First-principles data

| formula | symmetry | system | method | remark | result | expt. |
|---|---|---|---|---|---|---|
| wolframite NiWO₄ | - | - | sX-LDA | not the ground state | calculated largest gap near E_F 4.123 eV; calculated HOMO-LUMO energy gap ΔE_HL 4.123 eV; maximum atom-resolved spin moment 1.820 μ_B | band gap 3.0 eV (monoclinic wolframite, powder, 300 K, optical absorption), ordered moment 2.25 μB (for Ni, by neutron diffraction, on a single crystal) |
| LiAgGa2S4 | I-4 | - | DD-RSH-CAM | - | calculated largest gap near E_F 3.737 eV; calculated HOMO-LUMO energy gap ΔE_HL 3.737 eV | - |
| ordered Sc₀.₂₅In₀.₅Al₀.₂₅N | P2/m | - | PBEsol | - | calculated largest gap near E_F 0.952 eV; calculated HOMO-LUMO energy gap ΔE_HL 0.952 eV | - |
| ordered Cd₀.₇₅Hg₀.₂₅S | Pm | Mn at the Cd position (Mn_Cd) (site 2 of 3), on 1 of 12 sublattice sites | r²SCAN+rVV10 | - | calculated largest gap near E_F 0.922 eV; calculated HOMO-LUMO energy gap ΔE_HL 0.922 eV | - |
| GeSi₂C₃ | Cm | B at the Si position (B_Si) (3-fold site), on 1 of 12 sublattice sites | GFN1-xTB (tight binding) | - | calculated largest gap near E_F 0.932 eV; calculated HOMO-LUMO energy gap ΔE_HL 0.000 eV | - |
| cinnabar-type HgTe | - | Mg at the Hg position (Mg_Hg), on 1 of 12 sublattice sites | r²SCAN+SOC | - | calculated largest gap near E_F 0.856 eV; calculated HOMO-LUMO energy gap ΔE_HL 0.856 eV | undoped HgTe (F-43m): band gap 0.0 eV (300 K) |
| Ba3Sn2O7 | I4/mmm | - | r2SCAN | - | calculated largest gap near E_F 2.615 eV; calculated HOMO-LUMO energy gap ΔE_HL 2.615 eV | - |
| anatase TiO₂ | I4₁/amd | - | DD-r²SCANH | - | calculated largest gap near E_F 3.962 eV; calculated HOMO-LUMO energy gap ΔE_HL 3.962 eV | band gap 3.3 eV (anatase, approximate value) |
| SnHfSi2O7 | C2 | Ge substituting for Si, 25% Ge | evGW0@r²SCAN | doubtful: the cells may differ in a second way, such as a distortion that only some of them made, so their differences needn't come from the stated change | calculated largest gap near E_F 5.014 eV; calculated HOMO-LUMO energy gap ΔE_HL 5.014 eV | - |
| Ga₃PAs₂ | C222 | Sn at the Ga position (Sn_Ga) (next to 2 As and 2 P), x_Sn = 8.33% | LDA | - | calculated largest gap near E_F 0.408 eV; calculated HOMO-LUMO energy gap ΔE_HL 0.000 eV | - |
| triclinic La₂W₂O₉ | - | K at the W position (K_W) (5-fold site), on 1 of 4 sublattice sites | r²SCAN50 | doubtful | calculated largest gap near E_F 5.202 eV | - |
| ZrGe₅N₈ | I4̄ | neutral missing Ge atom (V_Ge) (site 2 of 2), 28-atom supercell | HSE06 | doubtful: the cell, or its vacuum, may be too small for this result | calculated largest gap near E_F 1.903 eV; calculated HOMO-LUMO energy gap ΔE_HL 1.903 eV; net spin magnetic moment per cell 2 μ_B; maximum atom-resolved spin moment 0.647 μ_B | - |
| scandium carbide (Sc₄C₃) | I4̄3d | Mo at the Sc position (Mo_Sc), on 1 of 16 sublattice sites | HSE06 | - | calculated largest gap near E_F 0.320 eV; calculated HOMO-LUMO energy gap ΔE_HL 0.000 eV | - |
| hafnium platinum sulfide (Hf₃PtS₈) | C2/m | - | LDA | - | calculated largest gap near E_F 0.963 eV; calculated HOMO-LUMO energy gap ΔE_HL 0.963 eV | - |
| SnPt2S4Se2 | P3m1 | neutral Se-on-Sn antisite, 36-atom cell | HSE06+D3 | - | calculated largest gap near E_F 1.262 eV; calculated HOMO-LUMO energy gap ΔE_HL 1.262 eV | - |
| magnesium mercury sulfide (Mg₂HgS₃) | Fdd2 | Cd at the Hg position (Cd_Hg), x_Cd = 25% | HSE06 | - | calculated largest gap near E_F 2.874 eV; calculated HOMO-LUMO energy gap ΔE_HL 2.874 eV | - |